DFT results

We ran PBE+D3(BJ) on AlBN2 (Amm2) (at 4 GPa) and found that its cell volume per atom is 10 Å³/atom.
In the lab, MgGeN2 (Pna21) shows a band gap of 4.28 eV (film, optical transmittance). When MgGeN2 (P21/c) (+1% biaxial strain in the (010) plane) is calculated with DFT-PBEsol, the calculated minimum direct band gap is 2.314 eV.
When hexagonal LiPbSn (P63/mmc, No. 194) is calculated with DFT-r2SCAN, the formation energy per atom is -0.1 eV/atom.
When W2TeS6O3 (Cmmm) is calculated with PET-OMat-S (machine-learned potential) (remark: without LO-TO splitting), the highest optical phonon frequency at Γ is 616 1/cm.
We ran DFT-r2SCAN on rhombohedral CuNiF3 (R-3c, No. 167) and found that its largest local magnetic moment (spin contribution) is 1.720 μ_B.
We ran DFT-PBEsol on monoclinic MgZn6O7 (C2/m, No. 12) (-1.2% [010] uniaxial strain) and found that its me* is 0.20 mₑ.
We ran DFT-PBE on Ti2AlCu (P4mm) and found that its electronic DOS in a window of about ±0.2 eV centered on the Fermi energy is 0.777 states/eV per atom and its mean magnitude of the group velocity on the Fermi surface is 2.550 10⁵ m/s.
We ran DFT-PBEsol on AlGaP2 (P-4m2) and found that its hole eff. mass (directional harmonic avg.) is 0.285 mₑ.
We ran DFT-PBEsol on monoclinic Ti2TaNbSi8 (Cm, No. 8) (+1% [001] uniaxial strain) and found that its cell volume per atom is 14 Å³/atom.
We ran PET-OMat-S (machine-learned potential) on Heusler TiFe2Sn (Fm-3m) (-2.4% biaxial strain in the (001) plane, other dimensions held) (remark: without LO-TO splitting) and found that its highest optical phonon frequency at Γ is 285 1/cm.
As measured, unstrained AlAs (zincblende, F-43m) has a smallest direct gap of 2.95 eV (300 K). When zinc-blende aluminium arsenide (F-43m, No. 216) (+2% biaxial strain parallel to (111), zero out-of-plane strain) is calculated with HSE06@PBE, the calculated minimum direct band gap is 2.109 eV.
When pyrochlore lanthanum dititanate ((001) in-plane biaxial strain of -1%) is calculated with MACE-MPA-0 (machine-learned potential) (remark: without LO-TO splitting), the highest optical phonon frequency at Γ is 696 1/cm.
We ran PET-OMat-S (machine-learned potential) on orthorhombic NaBiSe2 (Imma, No. 74) and found that its formation energy per atom is -0.7 eV/atom.
When SnSi3 (R3m) (-1.5% uniaxial strain along [0001]) is calculated with RPBE, the softest optical mode frequency at q = 0 (negative if unstable) is 77.45 1/cm.
When tetragonal ordered Sn0.5Ge0.25Si0.25 (P-4m2, No. 115) is calculated with BLYP, the cell volume per atom is 31 Å³/atom.
When InOBr (Pmmn) (+1.5% uniaxial strain along [010]) is calculated with PBE+D3(BJ), the longest In bond length in the first coordination shell is 2.257 angstrom and the avg. transverse strain εT is -0.457 %.
We ran DFT-PBE on ScAlN2 (P3m1) (+1.5% biaxial strain in the (0001) plane) and found that its strain energy is 3.562 meV atom⁻¹ and its average of the two in-plane principal stresses (tension taken as positive) is 2.953 GPa.
We ran Tersoff (force field) on rhombohedral ordered Ge0.6Si0.4 (R-3m, No. 166) (+2.4% biaxial strain parallel to (0001), zero out-of-plane strain) and found that its strain energy is 15.67 meV atom⁻¹ and its average of the two in-plane principal stresses (tension taken as positive) is 4.616 GPa.
When cubic VPtSi (F-43m, No. 216) (cell parameters taken from VNiSi) is calculated with DFT-r2SCAN, the electronic DOS in a window of about ±0.2 eV centered on the Fermi energy is 0.505 states/eV per atom, the mean magnitude of the group velocity on the Fermi surface is 2.243 10⁵ m/s, the electron spin polarization in an energy window around EF is 97.62 % and the largest local magnetic moment (spin contribution) is 1.039 μ_B.
We ran DFT-PBEsol on CaCu5-type LaNi5 (P6/mmm) (at 8 GPa) and found that its electronic DOS in a window of about ±0.2 eV centered on the Fermi energy is 1.038 states/eV per atom, its electron spin polarization in an energy window around EF is -13.42 % and its largest local magnetic moment (spin contribution) is 0.296 μ_B.
We ran DFT-PBEsol on orthorhombic ordered Mg0.4Zn0.6O (Imm2, No. 44) (remark: without LO-TO splitting) and found that its highest optical phonon frequency at Γ is 577 1/cm.
When TaMoS2Se2 (P3m1) (+2.25% shear strain between [1-100] and [11-20]) is calculated with PBE+D3(BJ), the electronic DOS in a window of about ±0.2 eV centered on the Fermi energy is 0.431 states/eV per atom, the strain energy is 2.140 meV atom⁻¹ and the shear stress is 1.551 GPa.
When monoclinic ScInSi2O7 (C2, No. 5) is calculated with DFT-PBE, the me* is 0.53 mₑ.
When rhombohedral MnZnO3 (R32, No. 155) ((0001) in-plane biaxial strain of +1.5%) is calculated with DFT-PBEsol, the a-axis lattice constant is 5.074 angstrom, the length of lattice vector c is 13.05 angstrom, the mass density is 5.762 g/cm³, the avg. NN distance rNN is 1.919 angstrom, the d_min(Zn–first shell) is 1.989 angstrom and the longest Zn bond length in the first coordination shell is 2.243 angstrom.
We ran DFT-PBEsol on trigonal GeZrCSn (P3m1, No. 156) and found that its electronic DOS in a window of about ±0.2 eV centered on the Fermi energy is 0.530 states/eV per atom and its mean magnitude of the group velocity on the Fermi surface is 3.554 10⁵ m/s.
In the lab, unstrained RbCdGeAs2 (P-1) shows a volume of 27.30 Å³/atom (173 K, diffraction). We ran DFT-PBE on triclinic RbCdGeAs2 (P-1, No. 2) (-2.4% [100] uniaxial strain) and found that its cell volume per atom is 29 Å³/atom.
When Ga2AlAs2Sb (Imm2) is calculated with DFT-r2SCAN, the softest optical mode frequency at q = 0 (negative if unstable) is 63.15 1/cm.
When rhombohedral Al3AsS3 (R3m, No. 160) is calculated with MACE-MPA-0 (machine-learned potential), the softest optical mode frequency at q = 0 (negative if unstable) is 75.87 1/cm.
When cubic Ba2CaWO6 (barium calcium tungsten oxide) (Fm-3m, No. 225) ((001) in-plane biaxial strain of +1.6%) is calculated with GLLB-SC, the me* is 1.21 mₑ.
We ran revPBE+D3(BJ) on tetragonal RbAgO (P4/nmm, No. 129) and found that its softest optical mode frequency at q = 0 (negative if unstable) is -55.63 1/cm.
When orthorhombic FeB4 (iron tetraboride) (Pnnm, No. 58) is calculated with DFT-PBEsol, the electronic DOS in a window of about ±0.2 eV centered on the Fermi energy is 0.317 states/eV per atom.
When rhombohedral Ca2NCl (calcium nitride chloride) (R-3m, No. 166) ([0001] axis strained by -3%, remaining dimensions unchanged) is calculated with DFT-PBEsol, the strain energy is 6.064 meV atom⁻¹ and the stress along the uniaxial loading direction (positive for tension) is -3.570 GPa.